2H-AlP | r²SCAN+D4 | mean atomic volume: 20.4 Å3/atom
BaPSe₃ in P2₁/c, [001] axis strained uniaxially by +1.6% | GGA-PBE | a-axis lattice constant: 7.139 Å | cell length b: 8.060 Å | cell length c: 12.68 Å | density: 4.450 g/cm³ | ⟨dNN⟩: 2.443 Å | minimum first-shell distance around P: 2.204 Å; vs lab value: BaPSe3 (P21/c): a = 7.046 Å (single crystal, single-crystal X-ray diffraction, on the paper's own axes)
1T-HfSe₂ in P3̄m1 | rev-vdW-DF2 | mean atomic volume: 24.8 Å3/atom
Cu2AlGaS4 in I-4, -1% biaxial strain in the (001) plane | GGA-PBE | mean atomic volume: 18.8 Å3/atom